Simulation summary

Compound; Symmetry; Case; lab value; Method; Remark; Result
NbVFe; No. 74; -; -; rMS-RPBEl; -; volume 13.8 Å³ per atom
4H-SnS₂; -; -; band gap 2.22 eV (4-layer polytype, optical absorption); GW (G0W0 from r2SCAN); -; theoretical band gap 2.51 eV
Cd₃Se₂Te; No. 156; -; -; DFT-r2SCAN; -; volume 30.9 Å³ per atom
TiRh₂Al₃; No. 123; -; -; mBEEF; -; density of states within about 0.4 eV of the Fermi level 0.432 states/eV per atom
Cd₂MnI₆; No. 162; -; -; r2SCAN+rVV10; -; volume 35.1 Å³ per atom
MgZn₂O₃; No. 119; P = 5 GPa; -; DFT-r2SCAN; -; volume 11.5 Å³ per atom
In₂GeO; No. 122; -; -; SCAN; -; density of states within about 0.2 eV of the Fermi level 0.098 states/eV per atom
Ca₂Zn₃Se₄Te; No. 44; -; -; DFT-r2SCAN; -; "density 4.206 g/cm³; mean distance to the nearest neighbour 2.603 Å; lattice constant a 4.221 Å; lattice constant b 4.274 Å; lattice constant c 31.51 Å; mean distance from the Ca site to its 4 nearest neighbours 2.854 Å"
FeRuGa₆; No. 31; -; -; DFT-PBEsol; doubtful: the gap is so narrow that the bands may be inverted; hole mass (harmonic mean over directions) 0.780 m_e
Ag₂HgGeTe₄; No. 121; +1.5% biaxial strain in (100), no Poisson relaxation; -; DFT-PBEsol; -; "energy relative to the unstrained cell 4.215 meV/atom; mean in-plane stress, positive in tension 1.390 GPa"
HfMn2Cu2Zn; Imm2; -; -; vdW-DF2; -; formation energy 0.02 eV per atom
Mg₂Si₂PSb₃; No. 5; -; -; RS-DDH; -; theoretical band gap 1.31 eV
NiAs-type IrSn; P63/mmc; -; volume 19.05 Å³/atom (diffraction); DFT-HSE06; -; volume 19.2 Å³ per atom
GeZr2TiO8; Cmm2; -; -; DFT-PBEsol; without LO-TO splitting; highest zone-center phonon frequency 785 cm⁻¹
CdZn₂SeTe₂; No. 119; -; -; PET-OMAD-S (machine-learned potential); -; "elastic constant C44 29.11 GPa; Poisson's ratio (Hill average) 0.314; longitudinal speed of sound in a polycrystal 3.660 km/s; transverse speed of sound in a polycrystal 1.907 km/s; elastic Debye temperature 209.3 K"
CoPtSi₄; No. 123; -; -; DFT-r2SCAN; -; "lattice constant a 3.815 Å; lattice constant c 5.805 Å; density 7.200 g/cm³; mean distance to the nearest neighbour 2.343 Å; shortest distance from Pt to its first shell of neighbours 2.485 Å; longest distance from Pt to its first shell of neighbours 2.485 Å"
Y₂CoPtB; No. 123; -; -; DFT-r2SCAN; without LO-TO splitting; highest zone-center phonon frequency 758 cm⁻¹
PtNiCu₂; No. 119; -; -; PET-OMat-S (machine-learned potential); -; bulk modulus 181 GPa
HfSeH₂; No. 166; (0001)-plane biaxial strain: -3%; -; r2SCAN+D3(BJ); -; "energy relative to the unstrained cell 19.70 meV/atom; mean in-plane stress, positive in tension -8.768 GPa"
Ba₃SrBi₂O; No. 71; -; -; DFT-PBEsol; doubtful: the cell and its end members may not have kept one structure; energy of mixing from Ba4Bi2O and Sr4Bi2O in the I4/mmm structure -15.33 meV/atom
SrNiSeO₆; No. 149; -; -; DFT-r2SCAN; -; static dielectric constant 10.3
Ca₃SnGe₂Te₆; No. 1; -; -; DFT-PBEsol; doubtful; "mean electronic relative permittivity 18.58; long-wavelength refractive index (mean over directions) 4.311"
CuAu-ordered InGaP2; P-4m2; -; -; RPA@r2SCAN; -; energy of mixing from InP and GaP in the F-43m structure 28.15 meV/atom
PdAuZn; Cm; -2.25% biaxial strain in the (001) plane; -; DFT-r2SCAN; -; lowest optical phonon at the zone centre (negative if imaginary) 76.54 cm⁻¹
Cu₂FeSiS₄; No. 121; -; -; SevenNet-l3i5 (machine-learned potential); "not the ground state; without LO-TO splitting"; highest zone-center phonon frequency 462 cm⁻¹
ZrSe₂Cl₂; No. 2; -; -; r2SCAN+D3(BJ); -; formation energy -1.58 eV per atom
Ag2CdSnTe4; I-42m; -; -; PET-OMat-S (machine-learned potential); -; formation energy -0.24 eV per atom
BaSi2; P4332; -2% biaxial strain in the (111) plane; unstrained BaSi2 (P-3m1): volume 25.20 Å³/atom (diffraction); DFT-PBEsol; -; volume 23.9 Å³ per atom
GaNbO₄; No. 82; +2% uniaxial deformation along [110], cell otherwise fixed; -; DFT-r2SCAN; -; "lowest optical phonon at the zone centre (negative if imaginary) 76.58 cm⁻¹; mean electronic relative permittivity 2.356; long-wavelength refractive index (mean over directions) 1.535; birefringence (extraordinary less ordinary index) 0.009"
BaTaNbO₆; No. 8; -; -; DFT-r2SCAN; -; mean electron effective mass 1.32 electron masses
Ba₂La₂O₂S₃; No. 12; -; -; DFT-PBEsol; doubtful: it relaxed to a cell whose proportions differ from the given one's by over 8%; "transverse speed of sound in a polycrystal 2.101 km/s; elastic Debye temperature 238.0 K"
Si₇C; No. 25; in the Ge₇C lattice; -; DFT-r2SCAN; doubtful: the gap is so narrow that the bands may be crossed or inverted; theoretical smallest direct gap 0.035 eV